Computed values

Se vacancy in CuHgSeBr (space group Pmma) was studied in r2SCAN+rVV10 with HSE06 band edges (remark: further charges may be stable), where its (0/2-) level relative to the valence band maximum equals 1.56 eV and its (0/2-) level's depth below the conduction band minimum equals 0.26 eV.
The (001) face of Bi1 K1 O2 (space group #15) (top layer O, then KBi, from the bulk band edges) was studied in r²SCAN, where its VBM depth below vacuum equals 4.45 eV.
Within HSE06, a substitutional silicon impurity at the gallium site (Si_Ga) in Cu2 Ga2 S1 Se3 (space group #5) is found to have a (+/0) level relative to the valence band maximum of 1.53 eV and a (+/0) level's depth below the conduction band minimum of 0.01 eV.
Within r2SCAN+rVV10, the (100) face of Br5 C1 K2 O1 Os1 (space group #62) (top layer O, then Br, C and OsBr2, from the bulk band edges) is found to have an EA of 5.47 eV.
The (001) face of Hg3 S1 Se2 (space group #9) (top layer 2 Hg, then Se2S) was studied in r2SCAN+rVV10, where its E_vac − EF equals 5.33 eV.
The (110) face of tetragonal perovskite TiSnO3 (top layer a half layer of O, then TiSnO) was studied in r²SCAN, where its γ_surf equals 0.75 J m⁻².
Within r2SCAN+U, Bi1 Mo1 O4 (space group #63) is found to have a magnetization of 0.14 T and a spin polarization P at the Fermi energy of 100 %.
The (111) face of L12 HfIr3 (top layer HfIr3, then HfIr3) was studied in r²SCAN, where its γ_surf equals 2.67 J m⁻².
Within r2SCAN with HSE06 band edges, a substitutional oxygen impurity at the selenium site (O_Se) in silver hexaselenohypodiphosphate (space group #19) (Wyckoff position 4a (0.24, 0.2, 0.79)) is found to have a (0/2-) level relative to the valence band maximum of 1.40 eV and a (0/2-) level's depth below the conduction band minimum of 0.48 eV.
Within r²SCAN, the (100) face of B2 AuZn (top layer a half layer of Au, then Zn) is found to have a shift of the outer Au atoms toward the vacuum, relative to the slab midplane of -0.14 Å.
A nitrogen-on-zinc antisite (N_Zn) in N2 W1 Zn1 (space group #194) (atomic chemical potentials pinned by the products of host decomposition) was studied in r2SCAN with HSE06 band edges, where its energy of defect formation with the Fermi level at the gap centre equals 2.52 eV.
Within HSE06, the vacancy–gold complex (V_Si–Au_Si) in silicon (remark: the host may rearrange around v_Si(-2)) is found to have an association energy for Fermi energy at the conduction band edge (positive = bound) of 3.27 eV.
Within r2SCAN+rVV10 with HSE06 band edges, Zr on La's site in BaLaAuSeS2 (space group Cmcm) (remark: further charges may be stable) is found to have a number of unpaired electrons per defect of charge +1 of 0.00 and a number of unpaired electrons per defect of charge 0 of 1.
Within r2SCAN with HSE06 band edges, a substitutional nitrogen impurity at the sulfur site (N_S) in Au1 Ba1 F1 S1 (space group #67) is found to have a no-phonon line energy for hole trapping by the defect in charge state -1 of 1.27 eV, a relaxation energy for hole capture in charge state -1 of 0.42 eV, an average phonon energy ⟨ħω⟩ for hole trapping at a defect of charge -1 of 23 meV, a S (Huang–Rhys, lower bound) for h⁺ capture at q = -1 of 18.2, a classical barrier for nonradiative hole capture in charge state -1 of 0.44 eV and a PL peak position for radiative hole capture by the -1 charge state of 0.86 eV.
Within HSE06, O on C's site next to a vacancy of C in 3C-SiC (space group F-43m) is found to have a magnetic moment (q = +4) of 0 Bohr magnetons, a magnetic moment (q = +3) of 1 Bohr magnetons, a magnetic moment (q = +2) of 0 Bohr magnetons, a magnetic moment (q = +1) of 1 Bohr magnetons and a magnetic moment (q = 0) of 0 Bohr magnetons.
Within r2SCAN+U, mangangordonite (MnAl2(PO4)2(OH)2·8H2O) is found to have a V/N of 8.2 Å3/atom. Experimentally, it has a volume of 8.25 Å³/atom (diffraction).
The (001) face of Ag1 F6 Mg1 Ni1 (space group #15) (top layer a half layer of Ag, then 3 F) was studied in r2SCAN+U, where its shift of the outer Ag atoms toward the vacuum, relative to the slab midplane equals -0.31 Å.
Within HSE06, the (010) face of As1 In1 Se3 (space group #36) (top layer Se, then Se and As, from the bulk band edges) is found to have a VBM depth below vacuum of 5.79 eV.
The gallium–carbon complex (Ga_i–C_O) in monoclinic gallium oxide was studied in PBE0 (remark: C_O–Ga_i(+7) may not be converged), where its association energy for C_O•••• + Ga_i••• ⇌ (C_O–Ga_i)••••••• (positive = bound) equals -2.46 eV.
Within r²SCAN, the (110) face of Cu2 Lu1 O4 (space group #15) (top layer a half layer of Cu, then LuO) is found to have a shift of the outer Cu atoms toward the vacuum, relative to the slab midplane of -0.17 Å.
Within r²SCAN, a single lanthanum impurity atom in Cu7 Mn1 (space group #225) (remark: it replaces Cu; with a chemical potential of 0.0 eV for the replaced atom) is found to have an enthalpy of dissolution of the solute from its elemental form of 1.92 eV.
The (110) face of Ba3 O1 P2 (space group #55) (top layer 2 Ba, then P, from the bulk band edges) was studied in r2SCAN+rVV10, where its EA equals 1.15 eV.
Within HSE06, a hydrogen interstitial (H_i) in tetragonal red lead is found to have a (+/-) level relative to the valence band maximum of 1.72 eV and a (+/-) level's depth below the conduction band minimum of 0.38 eV.
A native bismuth interstitial (Bi_i) in Bi4 O11 V2 (space group #2) (under the most favorable growth conditions for the defect) was studied in r2SCAN with HSE06 band edges (remark: further charges may be stable), where its energy of defect formation with the Fermi level at the gap centre equals 1.69 eV.